Calculated properties

Nb$_{4}$ZnC$_{2}$P in P$\bar{6}$m2 / MACE-MPA-0 (machine-learned potential) / cell volume per atom: 14.3 Å^3/atom
Hf2ZrN in Immm / DFT-LDA / cell volume per atom: 16.7 Å^3/atom
Ti2PtPd3 in Pmm2 / r2SCAN meta-GGA (remark: doubtful: it relaxed to a cell whose proportions differ from the given one's by over 8%) / cell volume per atom: 15.2 Å^3/atom
Zr$_{3}$N$_{2}$ (zirconium nitride) in R$\bar{3}$m, at 4.5 GPa / r2SCAN meta-GGA / cell volume per atom: 14.2 Å^3/atom
B2 RhAl in Pm-3m / PET-MAD-S 1.6 (machine-learned potential) / cell volume per atom: 13.2 Å^3/atom
YSH in P6$_{3}$/mmc, biaxially strained by -1% in the (11$\bar{2}$0) plane / r2SCAN meta-GGA / cell volume per atom: 15.0 Å^3/atom
RaCd$_{2}$Sb$_{2}$ (radium cadmium antimonide) in P$\bar{3}$m1, at 2 GPa / DFT (PBEsol) / cell volume per atom: 31.2 Å^3/atom
ScInW$_{2}$O$_{8}$ (scandium indium tungsten oxide) in P$\bar{3}$m1, at 8 GPa / r2SCAN meta-GGA / cell volume per atom: 15.6 Å^3/atom
ZrPbO4 in I41md / MACE-MPA-0 (machine-learned potential) / cell volume per atom: 14.1 Å^3/atom
CaPtP in P-6m2 / DFT (PBEsol) / cell volume per atom: 19.5 Å^3/atom
CdSbSe$_{3}$ in R$\bar{3}$ / rVV10 / cell volume per atom: 28.6 Å^3/atom
BeLi2Br4 in I-42m / PET-OMAD-S (machine-learned potential) / cell volume per atom: 25.9 Å^3/atom
Mg2Cu3As in R-3m / DFT (PBEsol) / cell volume per atom: 14.7 Å^3/atom
SrSeF6 in C2/m / HSE06 hybrid DFT / cell volume per atom: 20.3 Å^3/atom
ordered Zr$_{0.5}$Ti$_{0.5}$B$_{2}$ in P6/mmm, superlattice, 1/1 stacking / N12 / cell volume per atom: 9.2 Å^3/atom
YPd in Cmcm / HSEsol / cell volume per atom: 21.7 Å^3/atom
Be$_{4}$CdS$_{5}$ (beryllium cadmium sulfide) in I$\bar{4}$m2 / DFT (PBEsol) / cell volume per atom: 15.9 Å^3/atom
3R-WS$_{2}$ in R3m, +2.4% [1$\bar{1}$00] uniaxial strain / r2SCAN+D3(BJ) / cell volume per atom: 18.2 Å^3/atom; vs experiment: unstrained WS2 (R3m): volume 17.74 Å³/atom (diffraction)
Al$_{2}$BP$_{3}$ in P3m1 / r2SCAN meta-GGA / cell volume per atom: 17.6 Å^3/atom
CdYZn4 in P6/mmm / optPBE-vdW / cell volume per atom: 19.0 Å^3/atom
Sr-Mg-Cu-Zn compound SrMgCu$_{2}$Zn$_{2}$ in P$\bar{3}$m1 / OFR2 / cell volume per atom: 18.9 Å^3/atom
ScTeBr in C2/m / MACE-MPA-0+D3(BJ) (machine-learned potential) / cell volume per atom: 34.4 Å^3/atom
ZrNiGe in P63mc / PET-OMat-S (machine-learned potential) / cell volume per atom: 16.1 Å^3/atom
Ag$_{2}$CuVTe$_{4}$ (silver copper vanadium telluride) in P$\bar{4}$2m / PET-OMAD-S (machine-learned potential) / cell volume per atom: 29.1 Å^3/atom